Calculated properties

Crystal & Space group & Case & Theory & Remark & Result & experiment \\
\hline
LaRhGeO(100) & P4/nmm, no. 129 & 6.2 Å thin film & DFT (r2SCAN) & - & surface energy σ 1.39 J m-2 & - \\
Cs2MgI4 & I4/mmm & (100) surface, 14.5 Å film & PBEsol+D3 & - & electron affinity (EA) 2.75 eV & - \\
CaTiF$_6$ (calcium hexafluorotitanate) & C2/m, no. 12 & (100) facet, 12.3 Å thin film & SCAN+rVV10 & - & computed energy gap 5.19 eV & - \\
HfTiGe$_2$O$_8$ & Cm, no. 8 & neutral titanium antisite on the germanium site (site 2 of 2), calculated in a cell of 36 atoms & DD-PBE0 & - & computed largest energy gap near the Fermi level 5.112 eV; computed occupied-unoccupied gap 5.112 eV & - \\
NaAsS2 & C2/c & (100) surface, 13.2 Å film & HSE03 & - & computed minimum direct band gap 2.185 eV & bulk NaAsS2 (P21/c): band gap = 2.23 eV \\
Y2Sc2AlN5 & C2/m & (100) surface, 14.1 Å film & WC & doubtful: it includes the strain energy of another functional's geometry & surface energy σ 3.07 J m-2 & - \\
LiLaRhSi$_2$ & F222, no. 22 & - & DFT (r2SCAN) & - & mean atomic volume 17.9 Å³ per atom & - \\
Ga$_2$STe$_2$(100) & Imm2, no. 44 & 6.2 Å thin film & HSEsol+SOC & doubtful: it includes the strain energy of another functional's geometry & surface energy σ 0.39 J m-2 & - \\
ZrNbFe$_4$ & F$\bar{4}$3m, no. 216 & - & DFT (r2SCAN) & - & density of states within about 0.4 eV of the Fermi energy 0.886 states/eV per atom; DOS spin polarization near E$_F$ 9.16 %; max. atomic spin moment m$_s$ 2.234 μB & - \\
A15 Nb$_3$Te & - & - & PET-OMAD-S (machine-learned potential) & - & B$_0$ 173 GPa & - \\
Ru3Ir2Cu2Al3 & P-1 & - & hybrid DFT (HSE06) & - & density of states within about 0.4 eV of the Fermi energy 0.615 states/eV per atom & - \\
Mn$_2$PdPtTe$_8$ & C2/m, no. 12 & - & PBEsol+DMFT & - & long-time d-shell moment in the paramagnet (maximum over sites) 2.876 μB; maximum equal-time d-shell moment 3.155 μB & - \\
Bi$_2$Sb$_2$Ga$_2$Te$_9$ & C2/m, no. 12 & - & SOGGA & doubtful: the average over energy may be far from the value at the Fermi level itself, and can even change the other way & density of states within about 0.4 eV of the Fermi energy 0.322 states/eV per atom & - \\
L12 Cu$_3$Zn & - & lithium incorporated on the copper sublattice, 1/24 substitution & DFT-PBEsol & - & density of states within about 0.4 eV of the Fermi energy 0.279 states/eV per atom & - \\
Ti4Pt3NiGe4 & Amm2 & neutral Ge vacancy (next to 4 Pt), 24-atom cell & r2SCAN+rVV10 & - & computed largest energy gap near the Fermi level 0.334 eV; computed occupied-unoccupied gap 0.000 eV & - \\
Al$_2$Sn$_2$Si$_2$O$_{11}$ & P$\bar{1}$, no. 2 & - & rev-vdW-DF2 & - & ΔE$_f$ -2.43 eV per atom & - \\
LiFeO3 & R-3 & neutral Li-on-Fe antisite, 40-atom cell & hybrid DFT (HSE06) & - & computed occupied-unoccupied gap 0.790 eV; total spin magnetic moment of the cell 3 μB; max. atomic spin moment m$_s$ 2.769 μB & - \\
TiPSe & - & thin (001)-oriented layer, approximately 12 Å thick, indexed in the unit cell of the ordered structure & hybrid DFT (HSE06) & - & density of states within about 0.2 eV of the Fermi energy 0.293 states/eV per atom & - \\
La$_6$AuAg & C2/m, no. 12 & platinum incorporated on the silver sublattice, 1/4 substitution & DFT (r2SCAN) & - & substitution energy E$_{sub}$ -1.99 eV & - \\
La$_2$Ni$_3$IrSn$_4$ & C222, no. 21 & - & DFT (r2SCAN) & - & density of states within about 0.4 eV of the Fermi energy 0.615 states/eV per atom & - \\
Ba$_2$InSbO$_6$ & Fm$\bar{3}$m, no. 225 & mercury incorporated on the indium sublattice, 1/4 substitution & r2SCANh & - & max. atomic spin moment m$_s$ 0.166 μB & - \\
ordered Hf$_2$In$_{0.5}$Ga$_{0.5}$ & P4/mcc, no. 124 & neutral indium self-interstitial, 24-atom supercell, referenced to the pure elements & DFT (r2SCAN) & - & formation energy 3.35 eV & - \\
W$_4$Mo$_3$ & C2/m, no. 12 & - & DFT (r2SCAN) & - & density of states within about 0.2 eV of the Fermi energy 0.465 states/eV per atom & - \\
Ca$_4$PdAg & P4/mmm, no. 123 & neutral silver antisite on the palladium site, calculated in a cell of 24 atoms & rev-vdW-DF2 & - & density of states within about 0.4 eV of the Fermi energy 0.654 states/eV per atom & - \\